Simulation summary

Formula & Space group & Method & Atomic volume [Å3/atom] & lab value \\
\hline
TaOsB & Pnma & r²SCAN & 12.6 & - \\
CsBi$_{6}$Hf$_{15}$N$_{12}$ & P$\bar{3}$1m & GGA-PBEsol & 17.5 & - \\
YIrZn & Pnma & r²SCAN & 18.8 & - \\
lanthanum diiodide (LaI$_{2}$) & P$\bar{3}$m1 & r2SCAN+D4 & 40.8 & LaI2 (I4/mmm): volume = 35.81 Å³/atom (diffraction) \\
MnRh$_{2}$GaAl$_{3}$ & R3m & r²SCAN & 14.8 & - \\
La10Al2N5 & P4/mmm & GGA-PBEsol & 23.5 & - \\
MgZnMnO4 & P4_122, no. 91 & r2SCAN+U & 10.2 & - \\
BeHf$_{6}$Cl$_{12}$ & R$\bar{3}$ & r2SCAN+rVV10 & 22.4 & - \\
ZrPd$_{2}$Pt & Cmcm & r²SCAN & 16.1 & - \\
Sr$_{3}$Cu$_{2}$Sc$_{2}$O$_{5}$Te$_{2}$ & I4/mmm & r²SCAN & 17.3 & - \\
chromium orthovanadate-III & - & r2SCAN+U & 11.5 & volume = 11.38 Å³/atom (diffraction) \\
scheelite hafnium germanate & - & r²SCAN & 10.3 & volume = 10.34 Å³/atom (diffraction) \\
Si$_{3}$O$_{3}$N$_{2}$ & Ima2 & r²SCAN & 12.1 & - \\
RhPdIn$_{2}$ & Fm$\bar{3}$m & r²SCAN & 16.9 & - \\
Ba$_{3}$Ir$_{4}$Zn$_{4}$ & I$\bar{4}$3m & r²SCAN & 22.4 & - \\
In$_{2}$(CO$_{3}$)$_{3}$ & R32 & r²SCAN & 11.6 & - \\